When CaIn (space group No. 221) is calculated with r²SCAN+rVV10, the compression modulus is 40 GPa. We ran DFT-r2SCAN on Pr2Ni3Ge5 (space group No. 72) and found that its compression modulus is 113 GPa. When SnTe (Fm-3m) is measured, the bulk modulus is 37.8 GPa (isotropic average of measured elastic constants). When rock-salt SnTe (space group No. 225) is calculated with DFT-r2SCAN, the compression modulus is 44 GPa. When InSn2Te3 (space group P-3m1) is calculated with DFT-PBEsol, the compression modulus is 47 GPa. We ran DFT-r2SCAN on MoCr4 (space group No. 87) and found that its compression modulus is 124 GPa. When CuCd2GaTe4 (space group No. 82) is calculated with r²SCAN+rVV10, the compression modulus is 49 GPa. We ran DFT-r2SCAN on Cu2Al3 (space group No. 164) and found that its compression modulus is 118 GPa. We ran r²SCAN+U on Na4Cu3FeO8 (space group P-1) and found that its compression modulus is 89 GPa.